In experiments on unstrained FePt3 (Cu3Au type, Pm-3m), the ordered moment is 3.3 μB (for Fe, 0 K, saturation moment).
Q: What does r2SCAN give for FePt3 (P4/mmm) (+1.6% [001] uniaxial strain)?
A: The density of states within about 0.4 eV of the Fermi level is 0.718 states/eV per atom and the largest spin moment on one atom is 3.538 μB.

Q: What does PBE give for Ba2FeNbO6 (P4/mmm)?
A: The formation energy is -2.50 eV per atom.

Task: estimate the r²SCAN+D3(BJ) result for ScB7P8 (Pmm2).
Answer: density of states within about 0.4 eV of the Fermi level 0.115 states/eV per atom

Q: What does PBEsol+D3(BJ) give for Cu2InGaO4 (P2/m) (-3% uniaxial strain along [100]) (remark: doubtful)?
A: The hole mass (harmonic mean over directions) is 1.044 m_e.

Task: estimate the PBEsol result for Ge3Si (P-6m2) (+1% [0001] uniaxial strain).
Answer: energy relative to the unstrained cell 1.052 meV/atom and uniaxial stress, positive in tension 1.568 GPa

Task: estimate the PBE+D3(BJ) result for PrBiTe2Cl2 (P4mm) (+0.5% uniaxial strain along [110]).
Answer: net magnetic moment 0.33 μB per atom

Experimentally, Y2O3 (Ia-3) has a volume of 14.81 Å³/atom (diffraction).
Task: estimate the SevenNet-0 (machine-learned potential) result for A-type Y2O3 (P-3m1).
Answer: volume 13.9 Å³ per atom

Q: What does LDA give for NbVGa6 (C2/m) (shear strain of +2.25% between the [100] and [010] directions)?
A: The mean distance to the nearest neighbour is 2.587 Å, the shortest distance from Ga to its first shell of neighbours is 2.555 Å and the longest distance from Ga to its first shell of neighbours is 2.879 Å.

Task: estimate the SevenNet-l3i5+D3(BJ) (machine-learned potential) result for NaAlS2 (I41/amd).
Answer: volume 17.6 Å³ per atom

Q: What does PBEsol give for a sheet of AuBr (+6% uniaxial strain in its plane, at right angles to a shortest lattice vector)?
A: The ionization potential is 5.32 eV.

Q: What does LDA give for CdZn5Te6 (P3m1)?
A: The bulk modulus is 53 GPa.

Task: estimate the PW91 result for D03 Fe3Ga (Fm-3m).
Answer: net magnetic moment 1.49 μB per atom